{"formula": "BaTiF6", "sg": "R-3m", "case": "(11-20) surface, 7.4 Å film", "xc": "r²SCAN", "ionization potential (IP) [eV]": 9.6}
{"formula": "Ba2AuO2I", "sg": "R-3m, #166", "case": "neutral point defect V_Au, 24-atom cell, from the pure elements", "xc": "HSE06", "remark": "doubtful: it includes the strain energy of another functional's geometry", "formation energy E_f [eV]": 2.8}
{"formula": "CoCu2", "sg": "P2/m, #10", "case": "(110) slab, 8.5 Å film", "xc": "r²SCAN", "density of states within about 0.2 eV of the Fermi energy [states/eV per atom]": 0.516, "spin polarization near E_F [%]": -40.72, "maximum local spin moment [Bohr magnetons]": 2.000}
{"formula": "La2Zr3Zn2", "sg": "R3m, #160", "case": "(11-20) slab, 10.2 Å film", "xc": "r²SCAN", "workfunction [eV]": 3.2}
{"formula": "Ru4Rh3Co5", "sg": "P3m1", "xc": "r²SCAN", "density of states within about 0.4 eV of the Fermi energy [states/eV per atom]": 1.044, "spin polarization near E_F [%]": -9.26, "maximum local spin moment [Bohr magnetons]": 2.083}
{"formula": "Hf8C3As2N3", "sg": "P-3m1, #164", "case": "point defect O_N (site 1 of 2), 16.7% O", "xc": "rSCAN", "density of states within about 0.4 eV of the Fermi energy [states/eV per atom]": 0.222}
{"formula": "Nb2CuC MAX phase", "case": "(11-20) slab, 4.7 Å film", "xc": "r²SCAN", "computed electronic band gap [eV]": 0.0}
{"formula": "cubic Rb2TiF6", "case": "point defect S_F, 1 in 24", "xc": "r²SCAN", "remark": "doubtful: the result may have an error that comes from the set-up or the analysis", "maximum local spin moment [Bohr magnetons]": 0.595}
{"formula": "SnGePt2O8", "sg": "Immm, #71", "xc": "HSE06", "E_form [eV atom⁻¹]": -1.1}
{"formula": "HfTe4", "sg": "P4/mcc, #124", "xc": "PBEsol", "remark": "without LO-TO splitting", "highest Γ-point phonon frequency [cm⁻¹]": 170}
{"formula": "NiC2N2S2", "sg": "C2/m, #12", "xc": "r2SCAN+rVV10", "bulk modulus [GPa]": 31, "experiment": "bulk modulus 17 GPa (295 K, synchrotron powder XRD to 4 kbar)"}
{"formula": "AgC4NH3I", "sg": "P-1, #2", "case": "point defect Al_C (site 3 of 4), 1 in 16", "xc": "DSH", "computed energy gap between occupied and unoccupied states [eV]": 2.591, "total magnetic moment per cell [Bohr magnetons]": 1, "maximum local spin moment [Bohr magnetons]": 0.257}